Computed values

Cu<sub>3</sub>Ge (Pm-3m) / PET-MAD-S 1.6 (machine-learned potential) / volume: 12.4 Å³ per atom
GeHfSi<sub>3</sub>Ta (Cm) / DFT-r2SCAN / volume: 15.9 Å³ per atom
rutile SnO2 (P42/mnm), +3% biaxial strain in the (001) plane / PET-MAD-S 1.6 (machine-learned potential) / volume: 12.6 Å³ per atom [measured: unstrained SnO2 (P42/mnm): volume 11.91 Å³/atom (diffraction)]
CoIr3Ge2Si2 (P4mm) / PET-OMat-S (machine-learned potential) / volume: 14.2 Å³ per atom
CaSi<sub>2</sub> (I4<sub>1</sub>/amd) / DFT-PBE / volume: 20.8 Å³ per atom [measured: CaSi2 (P-3m1): volume 22.25 Å³/atom (diffraction)]
Al2AsSb (P3m1), -2% biaxial strain in the (0001) plane / DFT-PBEsol / volume: 25.2 Å³ per atom
VNbO4 (Pmmm) / DFT-PBE / volume: 11.2 Å³ per atom
Al<sub>4</sub>AsP<sub>3</sub> (R3m) / GFN1-xTB (tight binding) / volume: 21.5 Å³ per atom
AuCoLa<sub>2</sub>Sb<sub>4</sub> (P-4m2), ε<sub>biax</sub> = +0.75% in the (001) plane / DFT (LDA) / volume: 24.1 Å³ per atom
Ag<sub>4</sub>Cu<sub>3</sub>In<sub>3</sub> (Amm2), external pressure of 20 GPa / PET-OMat-S (machine-learned potential) / volume: 15.2 Å³ per atom
Ag<sub>3</sub>AsSe<sub>3</sub> (R3c), ε<sub>biax</sub> = -1% in the (0001) plane / DFT-PBE / volume: 25.0 Å³ per atom [measured: unstrained Ag3AsSe3 (R3c): volume 23.06 Å³/atom (diffraction)]
Al<sub>6</sub>Re (Cmcm) / PET-OMAD-S (machine-learned potential) / volume: 16.0 Å³ per atom